rock-salt HgS, at 4 gigapascals by PET-OMat-S (machine-learned potential) → cell volume per atom 20.6 Å³ per atom; vs experiment: HgS (F-43m) at ambient pressure: volume 25.05 Å³/atom (diffraction)
HfSiO4 in P-3m1 by GGA-PBE → cell volume per atom 22.8 Å³ per atom; vs experiment: HfSiO4 (I41/amd): volume 10.73 Å³/atom (diffraction)
SnGe in Pmna, +0.5% biaxial strain parallel to (001) by rSCAN → computed E_gap 0.00 eV
Sc2InAl3Cu3O12 in Cm by GGA-PBEsol → near-Fermi-level density of states (DOS, window half-width ≈ 0.4 eV) 0.343 states/eV per atom, spin polarisation near the Fermi level -54.43 %, largest single-site spin moment (m_max) 0.583 μB
NiGe in P63/mmc by r²SCAN (remark: doubtful: it includes the strain energy of another functional's geometry) → heat of formation -0.25 eV per atom
Ni2PAs in C2/m by MACE-MPA-0 (machine-learned potential) → frequency of the lowest Γ-point optical mode (negative values denote imaginary frequencies) 65.42 1/cm
NbW3S8 in P-6m2, -1.5% biaxial strain parallel to (0001) by GFN1-xTB (tight binding) → cell volume per atom 16.5 Å³ per atom
HgCdS2 in Cm by GGA-PBEsol → mean distance between the sulfur site and the 4 closest atoms 2.533 Å
WS2, nanosheet, under an in-plane biaxial strain of +3% by revPBE (remark: without LO-TO splitting) → highest optical phonon frequency at Γ 405 1/cm
Al3Mo4Sc2C3 in Cmcm, +1.6% biaxial strain parallel to (001) by SevenNet-0 (machine-learned potential) → cell volume per atom 14.6 Å³ per atom
AlNiFeMn in F-43m by MACE-MPA-0 (machine-learned potential) → bulk modulus B0 157 GPa
AlScO3 in R3c, +0.8% biaxial strain parallel to (0001) by LDA → cell volume per atom 9.6 Å³ per atom; vs experiment: unstrained AlScO3 (Pnma): volume 9.30 Å³/atom (283 K, diffraction)
AlIn2SbAs2 in Imm2 by PET-OMat-S (machine-learned potential) (remark: without LO-TO splitting) → highest optical phonon frequency at Γ 323 1/cm
LuS in P63/mmc by GGA-PBEsol → heat of formation -1.91 eV per atom; vs experiment: LuS (Fm-3m): formation enthalpy -416.6 kJ/mol (powder, 298 K, Knudsen effusion mass spectrometry with Gibbs-Duhem integration)
Mo3Ti3C2P4 in P-3m1 by PET-OMAD-S (machine-learned potential) → bulk modulus B0 207 GPa
PtSn3P2 in P1 by GGA-PBEsol → heat of formation -0.27 eV per atom
CsRbAl2BrCl5 in Imm2 by PET-OMat-S+D3(BJ) (machine-learned potential) → cell volume per atom 28.8 Å³ per atom
Pb5S2Se2Te in I-4m2, at 1 GPa by SevenNet-l3i5 (machine-learned potential) → cell volume per atom 33.4 Å³ per atom
Hf4SSe7 in Cm, +1.2% biaxial strain in the (100) plane by PBE+D3(BJ) (remark: doubtful) → electron effective mass m* 0.48 m₀
C15 PbAu2, +1.6% biaxial strain parallel to (001) by EAM (force field) → frequency of the lowest Γ-point optical mode (negative values denote imaginary frequencies) 41.43 1/cm
Sn2SiN4 in Fd-3m by MACE-MPA-0 (machine-learned potential) → Hill shear modulus 122.6 GPa, VRH-averaged elastic modulus E 304.3 GPa, single-crystal elastic constant C11 342.9 GPa, single-crystal elastic constant C12 122.7 GPa, single-crystal elastic constant C44 131.7 GPa, Poisson's ratio (Hill) 0.241
MoWO6, nanosheet by HSEsol → computed min. direct gap 3.326 eV
fluorite-type BaF2 by GGA-PBEsol → εs 8.2; vs experiment: static permittivity 7.32 (292 K, 500 Hz to 100 GHz)
Na5AgTe3 in P-62m by GGA-PBEsol → computed E_gap 0.67 eV
Al2Ga2PSb3 in P-4m2 by GGA-PBEsol → elastic-constant Debye temperature TD 294.6 K, mh* (harmonic average over directions) 0.131 m₀
Ni3CoGeSi3 in Pm by r²SCAN → distance from germanium to the closest atom in its first coordination shell 2.333 Å, maximum distance from Ge to its first-shell neighbors 2.653 Å
NbTiCa2O6 in P4/mmm by WC → computed E_gap 0.00 eV
Ge3Sn3N8 in P-6 by LDA → electron effective mass m* 0.17 m₀
In2NP in P3m1 by GGA-PBEsol → heat of formation 0.06 eV per atom
Mo2TiSi2C5 in R3m by MS2 → near-Fermi-level density of states (DOS, window half-width ≈ 0.2 eV) 0.432 states/eV per atom
Ti2N2O in Cmc21, +1.5% uniaxial strain along [100], other dimensions held by GGA-PBE → computed min. direct gap 2.159 eV
half-Heusler SnAuMg in F-43m, at 3 gigapascals by PET-MAD-S 1.6 (machine-learned potential) → cell volume per atom 21.4 Å³ per atom; vs experiment: SnAuMg (F-43m) at ambient pressure: volume 21.95 Å³/atom (diffraction)